1. ordered In0.5Ga0.5S, isolated sheet, at the lattice parameters of InGaSe2: LDA conduction band minimum below the vacuum level 5.0 eV
2. IrNiSi4 (P4/mmm): PET-OMat-S (machine-learned potential) lowest optical phonon frequency at Γ (imaginary shown as negative) 122.4 cm⁻¹
3. VAlO3 (R32): PBEsol spin polarization near the Fermi level 99.99 %, maximum atom-resolved spin moment 1.824 μB
4. KLaZr2O6 (Fm-3m): PBE volume 14 Å³/atom
5. MnVO3F2 (P21/m): PBE+U maximum atom-resolved spin moment 3.830 μB
6. AlB2-type VB2: PBE volume 8 Å³/atom; vs measured: volume = 7.82 Å³/atom (diffraction)
7. SnSi5 (P3m1): GFN1-xTB (tight binding) (remark: without LO-TO splitting) maximum zone-center phonon frequency (no LO-TO splitting) 466 cm⁻¹
8. PbSi3C2Ge2 (Cmm2), -3% uniaxial strain along [001]: LAK theoretical E_gap 0.0 eV
9. CsCl-type CsBr (Pm-3m): rSCAN volume 40 Å³/atom
10. NaScO2 (I41/amd), under an applied pressure of 4.5 GPa: PBEsol (remark: doubtful) static k value 28
11. Ti2GeO6 (C222), ε_[100] = +1.2%, uniaxial: PBEsol strain-induced change in total energy 0.382 meV atom⁻¹, stress along the uniaxial loading direction (positive for tension) 0.626 GPa
12. ordered In0.25Ga0.75N (P3m1), +0.5% biaxial strain parallel to (0001): GFN1-xTB (tight binding) volume 14 Å³/atom